Calculated properties

[DFT (r2SCAN)] Ni4AlSi3 (space group R3), (2-1-13) surface, no spin: surface energy = 1.25 J/m^2
[r2SCAN+rVV10] Zn3CrO6 (space group P-1): average volume per atom = 11.3 Å^3/atom
[DFT (r2SCAN)] Zn3BeS4 (space group R3m): r2SCAN Boltzmann-transport lattice thermal conductivity κ_l along the best-conducting direction at 300 K = 19.20 W/(m·K)
[the Bethe-Salpeter equation (on r2SCAN's bands)] (NH4)2HgCl4 (space group Cmce): S_1 exciton binding energy (BSE) = 0.880 eV, energy separation from S_1 to the first bright excitonic state = 795 meV, energy difference ΔE between the first non-dark singlet state and the lowest singlet state = 795 meV, first bright exciton's total oscillator strength = 1.08 per nm³, oscillator strength of the first bright exciton along its strongest polarization direction = 3.25 per nm³, E(S_1) − E(T_1) = 386.4 meV
[hybrid DFT (HSE06)] MgCd2Se3 (space group Cmc21): calculated bandgap = 2.23 eV
[r2SCAN+U+rVV10] perovskite CaMnO3 (space group Pnma): enthalpy of formation = -2.56 eV/atom [lab value: formation enthalpy = -1238 kJ/mol, or -2.566 eV/atom (powder)]
[hybrid DFT (HSE06)] CuMnGaSe3 (space group Cc): calculated bandgap = 1.69 eV
[strained cells' levels (r2SCAN, without spin-orbit coupling)] InSbSe3 (space group P21/m): electron deformation potential = 1.9 eV
[r2SCANh] Na4CuO3 (space group Cc): enthalpy of formation = -1.26 eV/atom
[Boltzmann equation in the hybrid HSE06] Ca3SbBO3 (space group P63/mmc), temperature: 300: direction-averaged lattice thermal conductivity κ_lat at 300 K from the HSE06 phonon BTE = 2.12 W/(m·K), smallest principal value of the HSE06 BTE lattice thermal conductivity tensor at 300 K = 1.98 W/(m·K), max-to-min anisotropy ratio of the phonon thermal conductivity at 300 K from HSE06 BTE calculations = 1.21, average phonon linewidth as a percentage of frequency at 300 K from a BTE calculation at the HSE06 level = 6.31 %, ratio of coherences' conductivity κ_C to total lattice thermal conductivity at 300 K (Boltzmann equation, HSE06) = 13.65 %
[hybrid DFT (HSE06)] Cd4TeSeS2 (space group I-42m): calculated bandgap = 1.59 eV
[r2SCAN+U] Fe2P2O7 (space group P21/c): average volume per atom = 11.1 Å^3/atom [lab value: volume = 10.37 Å³/atom (296 K, diffraction)]
[derived from first-order quasi-harmonic phonons in HSE06 (with r2SCAN's k-mesh correction)] CaLaMgTaO6 (space group P21): relaxation strength for thermoelastic damping at 300 K from HSE06 = 12.35 parts per thousand
[r2SCAN+rVV10] Ca3SnSe4 (space group R-3m): average volume per atom = 26.3 Å^3/atom
[DFT (r2SCAN)] (10-1)-oriented MnNiSi2 surface (space group P21): work function = 5.00 eV
[DFT (r2SCAN)] Sr2Rh3Zn (space group R-3m): enthalpy of formation = -0.36 eV/atom
[the Bethe-Salpeter equation (on r2SCAN's bands)] ZnBeO2 (space group Pna21), gap: HSE06: S_1 exciton binding energy (BSE) = 0.389 eV, energy separation from S_1 to the first bright excitonic state = 0.000 meV, energy difference ΔE between the first non-dark singlet state and the lowest singlet state = 0.000 meV, first bright exciton's total oscillator strength = 0.49 per nm³, oscillator strength of the first bright exciton along its strongest polarization direction = 1.5 per nm³
[HSE06 with spin-orbit coupling where it matters, over all directions] Tl2BeCl4 (space group Pnma), carriers: electrons: electron band mass = 2.15 m₀
[r2SCAN+rVV10] (10-10)-oriented Ca3SbN surface (space group P63/mmc): ionization energy = 3.69 eV
[r2SCAN, from the optical spectrum] Sc6RhTe2 (space group P-62m): free-carrier plasma frequency ω_p = 2.00 eV
[PBEsol+U, of the electrons alone, at long wavelengths] TiV15O24 (space group P1): birefringence = 0.646, index of refraction = 3.400
[HSE06 (with r2SCAN's spin-orbit coupling added)] Sr3Ga2O6 (space group I4/mmm), gap: HSE06, wavelength: 589, thickness: 500: bandgap calculated with spin–orbit coupling (SOC) = 2.84 eV, calculated offset of the smallest direct gap above the band gap in the presence of spin-orbit interaction = 0.69 eV
[r2SCAN+rVV10] CaY2Te4 (space group P2/m): r2SCAN Boltzmann-transport lattice thermal conductivity κ_l along the best-conducting direction at 300 K = 4.71 W/(m·K)
[phonons alone in r2SCAN, at 300 K] Tm3PbC (space group Pm-3m): r2SCAN electron mean free path at 300 K = 6.7 nm
[DFT (r2SCAN)] Ba4Ta2O9 (space group P63/m): ε_elec from r2SCAN = 3.63
[DFT (r2SCAN)] NaCuO (space group I4/mmm), temperature: 300, carriers: holes, doping: 19: AMSET hole mobility along the second-best axis at 300 K = 2 cm²/Vs, POP share of the total hole scattering rate at 300 K (pure crystal) = 96 %, 1/τ_POP (holes, pure crystal, 300 K) = 164.2 per ps, AMSET-calculated mobility at 300 K for a hole concentration of 10¹⁹ cm⁻³ = 1 cm²/Vs, AMSET-predicted p-type electrical conductivity at a carrier density of 10¹⁹ cm⁻³ and T = 300 K = 2 S/cm, AMSET best-axis power factor S²σ at optimal hole doping at 300 K = 5.1 μW/(cm K²)
[r2SCAN with spin-orbit coupling, by independent particles and with the shift to HSE06's gap, at long wavelengths] SbSiTe3 (space group R-3), gap: HSE06, wavelength: 589, thickness: 500: static refractive index (independent-particle approximation with spin-orbit coupling) = 4.08, static birefringence Δn (IPA, with SOC) = 0.536
[DFT (r2SCAN)] Mg2SnSiAs4 (space group I-4): total magnetic moment per atom = 0.00 Bohr magnetons per atom
[r2SCAN+rVV10] (10-14)-oriented Bi2Sb2Te3 surface (space group R-3m): surface energy = 0.45 J/m^2
[r2SCAN+rVV10] CdP2 (space group I4122): enthalpy of formation = -0.17 eV/atom
[DFT (r2SCAN)] Pa3Al (space group I4/mmm): G-modulus = 56 GPa, Young's modulus E = 142 GPa
[Boltzmann equation in the hybrid HSE06] MgGaF5 (space group C2221), temperature: 300: direction-averaged lattice thermal conductivity κ_lat at 300 K from the HSE06 phonon BTE = 5.28 W/(m·K), smallest principal value of the HSE06 BTE lattice thermal conductivity tensor at 300 K = 4.81 W/(m·K), max-to-min anisotropy ratio of the phonon thermal conductivity at 300 K from HSE06 BTE calculations = 1.26, average phonon linewidth as a percentage of frequency at 300 K from a BTE calculation at the HSE06 level = 2.28 %, ratio of coherences' conductivity κ_C to total lattice thermal conductivity at 300 K (Boltzmann equation, HSE06) = 9.60 %